r²SCAN gives Mn4Ru2TlTe2 (P4/nmm) a net magnetic moment of 0.00 μB per atom.
r²SCAN gives CaYMn₂Si₂ (P4mm) a volume of 19.9 Å³ per atom.
r²SCAN+U predicts that Mn₄NCl₅ (C2/c) has a net magnetic moment of 0.00 μB per atom.
When MnSe (Fm-3m) is measured, the density is 5.45 g/cm³. When MnSe (α, Fm-3m) is measured, the cohesive energy is 697.5 kJ/mol (298 K, mass spectrometry). r²SCAN gives zinc-blende MnSe (F-43m) a density of 4.46 g/cm³, an energy above competing phases of -204 meV/atom and a cohesive energy of 3.82 eV/atom.
r²SCAN predicts that K₆MoO₃(SO₄)F₄ (P3m1) has a net magnetic moment of 0.00 μB per atom.
Measurements on Ni2MnSn (Fm-3m) find a saturation moment per atom of 1.01 μB (Heusler, 10 K). r²SCAN predicts that Heusler Ni₂MnSn has a net magnetic moment of 1.11 μB per atom.
As measured, FeF3 (R-3c) has a volume of 12.98 Å³/atom (diffraction). r²SCAN+U gives FeF3 (R32) a volume of 12.0 Å³ per atom.
r²SCAN gives BaLaMgO₂(BO₃) (P4bm) a strain at the best match to Si(001) that keeps its symmetry of 4.1 %, a smallest cell that fits Si(001) within 2% of 133 Å², a strain at the best simple match to Si(001) that keeps its symmetry of 4.1 % and a strain at the best simple match to Si(001) of 4.1 %.
In experiments on MnP (Pnma), the volume is 12.34 Å³/atom (diffraction). r²SCAN predicts that B31 manganese phosphide has a volume of 12.3 Å³ per atom.
PBE+U gives Fe₃AlO₆ (R32) a formation energy of -2.04 eV per atom.
r²SCAN+rVV10 gives YMnAsO (I4mm) a largest atomic moment of 3.77 μB, a magnetisation of 0.00 T, a size of the spin polarisation at Fermi level of 0.0 % and a lead of parallel spins over the best other order of -457 meV per magnetic atom.
r²SCAN+U predicts that BaLaFe₂O₅ (P4/mmm) has a volume of 13.6 Å³ per atom.
r²SCAN gives B2 HfOs a bulk modulus of 237 GPa.
In the lab, MnO (Fm-3m) shows an ordered moment of 4.79 μB (for Mn). r²SCAN+U predicts that manganosite (manganese(II) oxide) has a largest atomic moment of 4.25 μB, a magnetisation of 0.00 T and a lead of parallel spins over the best other order of -71 meV per magnetic atom.
r²SCAN predicts that Th₂Co₁₅Br₂ (P3̄) has a volume of 16.5 Å³ per atom.
r²SCAN predicts that LaMnSiF (P4/mmm) has a volume of 18.1 Å³ per atom.
r²SCAN gives Y₂Mn₂GaSi (P4mm) a largest atomic moment of 3.73 μB, a magnetisation of 0.00 T, a size of the spin polarisation at Fermi level of 0.0 % and a lead of parallel spins over the best other order of -193 meV per magnetic atom.
r²SCAN predicts that Mn₂PtTe (Cmme) has a largest atomic moment of 4.07 μB, a magnetisation of 0.00 T, a size of the spin polarisation at Fermi level of 0.0 % and a lead of parallel spins over the best other order of -252 meV per magnetic atom.
In the lab, BaAl2O4 (P6322) shows a volume of 14.88 Å³/atom (diffraction). r²SCAN predicts that BaAl₂O₄ (barium aluminate) (I4̄) has a volume of 15.9 Å³ per atom.
HSE06 gives anti-K2NiF4-type Ca₄Sb₂O a calculated band gap of 1.54 eV.
r²SCAN predicts that Ruddlesden-Popper Sr₂MnO₄ has a strain at the best match to Fe(001) that keeps its symmetry of 7.2 %, a smallest cell that fits Fe(001) within 2% of 74 Å², a strain at the best simple match to Fe(001) that keeps its symmetry of 7.2 % and a strain at the best simple match to Fe(001) of 7.2 %.
r²SCAN gives NaMgFeAs₂ (P3m1) a largest atomic moment of 3.44 μB, a magnetisation of 0.00 T and a lead of parallel spins over the best other order of -323 meV per magnetic atom.
HSE06 predicts that Cs₃MoO₃F₃ (R3) has a calculated least direct gap of 5.59 eV.
Experiment gives MnSi (P213) a formation enthalpy of -58.62 kJ/mol. r²SCAN predicts that B20 manganese monosilicide has a formation energy of -0.33 eV per atom.
r²SCAN predicts that CrO (chromium(II) oxide) (P4₂/mmc) has a formation energy of -1.96 eV per atom.
Measurements on LaMnAsO (ZrCuSiAs type, P4/nmm) find a band gap of 1.1 eV (approximate value). PBEsol+DMFT at 600 K, paramagnetic gives ZrCuSiAs-type LaMnAsO (P4/nmm) (double counting: following, kelvin: 600) a paramagnet's gap by DMFT of 0.8 eV, a paramagnet's largest lasting local moment along one axis by DMFT of 4.5 μB and a largest instantaneous local moment along one axis by DMFT of 4.55 μB.
r²SCAN gives La₂CuNiO₅ (P4/mmm) a strain at the best match to Fe(001) that keeps its symmetry of 3.2 %, a smallest cell that fits Fe(001) within 2% of 148 Å², a strain at the best simple match to Fe(001) that keeps its symmetry of 3.2 % and a strain at the best simple match to Fe(001) of 3.2 %.
When La2CuO4 (Cmce) is measured, the density is 7.03 g/cm³ (single crystal, annealed in N2). r²SCAN gives T′-lanthanum cuprate (I4/mmm) a density of 6.69 g/cm³, an energy above competing phases of -9 meV/atom and a cohesive energy of 6.18 eV/atom.
r²SCAN predicts that Mn₅Co₂Al₃ (P4/mmm) has a largest atomic moment of 3.80 μB, a magnetisation of 0.00 T, a size of the spin polarisation at Fermi level of 0.0 % and a lead of parallel spins over the best other order of -180 meV per magnetic atom.
r²SCAN predicts that cubic double perovskite barium zinc tungstate has a calculated band gap of 3.43 eV.
Measurements on Cr2O3 (R-3c) find an ordered moment of 2.8 μB (for Cr, 4.2 K). r²SCAN+U predicts that eskolaite (chromia) has a largest atomic moment of 2.40 μB, a magnetisation of 0.00 T and a lead of parallel spins over the best other order of -46.1 meV per magnetic atom.
r²SCAN+U predicts that Mn₄PCl₅ (I4₁/amd) has a net magnetic moment of 0.00 μB per atom.